Simulation summary

| Formula | Symmetry | measured | Theory | Result |
|---|---|---|---|---|
| Hf2CS MAX phase | P63/mmc | a = 3.36, c = 11.99 Å (MAX phase) | DFT (r2SCAN) | ρ 11.27 g/cm3; average nearest-neighbor distance 2.377 Å; lattice parameter a 3.373 Å; c-axis lattice parameter 12.00 Å; average Hf-site bond length (3 nearest neighbors) 2.284 Å |
| MgSn₃O₄ | Cm, no. 8 | - | DFT (PBE) | ρ 5.072 g/cm3; average nearest-neighbor distance 2.066 Å; lattice parameter a 14.12 Å; b lattice parameter 3.321 Å; c-axis lattice parameter 7.090 Å; β (conventional cell) 118.9 deg |
| fluorite-type NbH₂ | - | a = 4.563 Å (fluorite type) | DFT (PBE) | ρ 6.694 g/cm3; average nearest-neighbor distance 1.970 Å; lattice parameter a 4.550 Å; average Nb-site bond length (8 nearest neighbors) 1.970 Å |
| Na₂CuSi₂O₆ | P2₁/c, no. 14 | - | DFT (PBE) | ρ 2.928 g/cm3; average nearest-neighbor distance 1.779 Å; lattice parameter a 5.781 Å; b lattice parameter 9.907 Å; c-axis lattice parameter 5.423 Å; β (conventional cell) 107.1 deg |
| NbReSe2Te2 | P3m1 | - | PBE+D3(BJ) | ρ 8.577 g/cm3; average nearest-neighbor distance 2.618 Å; lattice parameter a 3.485 Å; c-axis lattice parameter 12.74 Å; average Re-site bond length (6 nearest neighbors) 2.614 Å |
| cubic LaAlO₃ | Pm-3m, no. 221 | a = 3.818 Å (ideal cubic perovskite); LaAlO3 (rhombohedral perovskite, R-3c): density = 6.51 g/cm³ | DFT (PBE) | ρ 6.438 g/cm3; average nearest-neighbor distance 2.061 Å; lattice parameter a 3.807 Å; average La-site bond length (12 nearest neighbors) 2.692 Å |
| Ca₂SbPSe₆ | Fm-3m, no. 225 | - | DFT (PBE) | ρ 4.388 g/cm3; average nearest-neighbor distance 2.696 Å; lattice parameter a 10.23 Å; mean distance between the Se site and its first-shell neighbors 2.435 Å |
| In2GaSb3 | Imm2 | - | DFT (PBEsol) | ρ 5.655 g/cm3; average nearest-neighbor distance 2.709 Å; lattice parameter a 4.513 Å; b lattice parameter 13.54 Å; c-axis lattice parameter 6.387 Å; average Sb-site bond length (4 nearest neighbors) 2.766 Å |
| FePd₄ | R-3m, no. 166 | - | DFT (PBE) | ρ 10.80 g/cm3; average nearest-neighbor distance 2.681 Å; lattice parameter a 2.767 Å; c-axis lattice parameter 33.51 Å; average Pd-site bond length (12 nearest neighbors) 2.772 Å |
| ilmenite-type LiNbO3 | R-3 | a = 5.212, c = 14.356 Å (powder, Powder X-ray Rietveld refinement); LiNbO3 (ilmenite, R3c): density = 4.628 g/cm³ (single crystal) | DFT (PBE) | ρ 4.288 g/cm3; average nearest-neighbor distance 1.947 Å; lattice parameter a 5.243 Å; c-axis lattice parameter 14.43 Å; shortest Nb–X distance (X any atom) 1.893 Å |
| SiC | P-6m2, no. 187 | SiC (α (mainly 6H), P63mc): density = 3216 kg/m³ (ceramic, hot-pressed, Al-based sintering aid) | DFT (PBEsol) | ρ 3.722 g/cm3; average nearest-neighbor distance 2.080 Å; lattice parameter a 2.844 Å; c-axis lattice parameter 2.554 Å; shortest Si–X distance (X any atom) 2.080 Å |
| Ta₄NbV₃C₄ | Pm, no. 6 | - | DFT (r2SCAN) | ρ 11.01 g/cm3; average nearest-neighbor distance 2.099 Å; lattice parameter a 4.815 Å; b lattice parameter 3.060 Å; c-axis lattice parameter 10.42 Å; β (conventional cell) 92.26 deg |
| MnCuCo₂Pt₂Ni₂ | P4/mmm, no. 123 | - | DFT (PBE) | ρ 12.20 g/cm3; average nearest-neighbor distance 2.535 Å; lattice parameter a 3.774 Å; c-axis lattice parameter 14.22 Å; average Cu-site bond length (12 nearest neighbors) 2.607 Å |
| YGa2AlN4 | Pm | - | DFT (PBE) | ρ 4.989 g/cm3; average nearest-neighbor distance 1.959 Å; lattice parameter a 5.255 Å; b lattice parameter 3.337 Å; c-axis lattice parameter 5.910 Å; β (conventional cell) 90.88 deg |
| BaZnC₂O₆ | R-3m, no. 166 | - | DFT (PBEsol) | ρ 4.421 g/cm3; average nearest-neighbor distance 1.532 Å; lattice parameter a 5.017 Å; c-axis lattice parameter 16.68 Å; average Zn-site bond length (6 nearest neighbors) 2.069 Å |
| perovskite-type YRh3B | Pm-3m | a = 4.163 Å (polycrystal, powder X-ray diffraction) | DFT (PBE) | ρ 9.155 g/cm3; average nearest-neighbor distance 2.274 Å; lattice parameter a 4.200 Å; average Y-site bond length (12 nearest neighbors) 2.970 Å |
| HgMgSeTe | R3m, no. 160 | - | DFT (PBE) | ρ 5.620 g/cm3; average nearest-neighbor distance 2.719 Å; lattice parameter a 4.493 Å; c-axis lattice parameter 21.87 Å; average Mg-site bond length (4 nearest neighbors) 2.712 Å |
| Zn₄SSe₂Te | P3m1, no. 156 | - | DFT (PBEsol) | ρ 5.252 g/cm3; average nearest-neighbor distance 2.421 Å; lattice parameter a 4.007 Å; c-axis lattice parameter 13.17 Å; average Zn-site bond length (4 nearest neighbors) 2.462 Å |
| CoO | P4₂/mmc, no. 131 | CoO (Fm-3m): density = 6.47 g/cm³ (slightly cobalt-deficient Co1-xO) | DFT (PBE) | ρ 6.397 g/cm3; average nearest-neighbor distance 1.885 Å; lattice parameter a 2.742 Å; c-axis lattice parameter 5.174 Å; average Co-site bond length (4 nearest neighbors) 1.885 Å |
| Pb₄CdSe₅ | I4/mmm, no. 139 | - | DFT (PBEsol) | ρ 8.110 g/cm3; average nearest-neighbor distance 2.893 Å; lattice parameter a 4.279 Å; c-axis lattice parameter 29.88 Å; average Cd-site bond length (6 nearest neighbors) 2.938 Å |
| BaH2 | P42/mnm | BaH2 (Pnma): density = 4.21 g/cm³ (273 K, printed as specific gravity) | DFT (r2SCAN) | ρ 3.077 g/cm3; average nearest-neighbor distance 2.628 Å; lattice parameter a 5.861 Å; c-axis lattice parameter 4.378 Å; shortest Ba–X distance (X any atom) 2.628 Å |
| Pb2SnTiO6 | P4mm | - | DFT (PBE) | ρ 8.121 g/cm3; average nearest-neighbor distance 2.063 Å; lattice parameter a 5.663 Å; average Sn-site bond length (5 nearest neighbors) 2.073 Å |
| MoIrSi | F-43m, no. 216 | - | DFT (PBE) | ρ 10.46 g/cm3; average nearest-neighbor distance 2.536 Å; lattice parameter a 5.856 Å; average Ir-site bond length (8 nearest neighbors) 2.536 Å |
| CsTlBr₃ | Fm-3m, no. 225 | - | DFT (LDA) | ρ 5.332 g/cm3; average nearest-neighbor distance 3.012 Å; lattice parameter a 11.29 Å; average Br-site bond length (2 nearest neighbors) 2.821 Å |